First-principles data

Y2SnSiO7 (Cm), on the lattice of Y2GeSiO7
functional: r2SCAN
me*: 0.52 m_0

HfNbNO3 (P21), -1% biaxial strain in the (001) plane
functional: r2SCAN
harmonic mean of the directional hole effective masses: 1.505 m_0
strain energy: 3.488 meV/atom
average of the two in-plane principal stresses (tension taken as positive): -4.798 GPa

rubidium cadmium chloride (P63mc)
functional: PBEsol
E_f: -1.5 eV/atom
observed: RbCdCl3 (Pnma): formation enthalpy = -856.3 kJ/mol (by solution calorimetry)

MnCoPdNi (Pmm2), (001) biaxial strain, ε∥ = +4.5%, ε⊥ = 0
functional: PBE
theoretical E_gap: 0.0 eV